Computed values

Compound, Symmetry, System, experimental value, Functional, Calculated bandgap energy [eV]
La₃N₄Y, Pm-3m, -, -, DFT-LDA, 0.00
O₂Ti(010) surface, Pnma, 7.5 Å film, "bulk O2Ti (anatase, I41/amd): band gap 3.14 eV (powder, single-beam photoacoustic spectroscopy)", HSE06 hybrid DFT, 4.96
C₂HfSi, R3m, -, -, HSE06@PBE, 2.06
CsHgSe₃Y, Cmcm, -, "optical gap 2.54 eV (orthorhombic, single crystal, (001) face)", HSE06@PBE, 2.30
ordered PbSe₀.₁₂₅S₀.₃₇₅Te₀.₅, I4/mmm, -, -, HSE06 hybrid DFT, 0.51
CdPbS₂(11-20) surface, R-3m, 4.0 Å film, -, HSE06@PBE, 2.79
ordered GeS₀.₅Se₀.₅, Pm, -, "GeS0.5Se0.5 (alloy, Pnma): band gap 1.38 eV (polarised absorption and photoreflectance)", HSE06@PBE, 1.43
ordered ZnIn₀.₅Ga₁.₅Te₄, C2, -, -, HSEsol, 1.68
alpha-GeSe, Pnma, "sheet, 1 layer", "GeSe (Pnma): band gap 1.26 eV (nanostructure, 4 layers, diffuse reflectance)", DFT-LDA, 0.82
Li2VBiO6, R3, -, -, mBJ, 2.09
CsYCdN2, P222, -, -, GGA-PBE, 0.42
ordered W₀.₅Mo₀.₅O₃, Pm, -, -, vdW-DF-C09, 1.18
ilmenite-type KO₃Sb, -, -, -, GGA-PBE, 2.65
ordered AlSb₀.₂₅As₀.₇₅, P-43m, -, -, HSE06@PBE, 1.34
B₂NP(11-20) surface, P3m1, 8.7 Å film, -, optB88-vdW, 1.02
zircon-type O₄SiZr, -, -, "band gap 6.5 eV (body-centred tetragonal, approximate experimental value)", HSE06@PBE, 6.89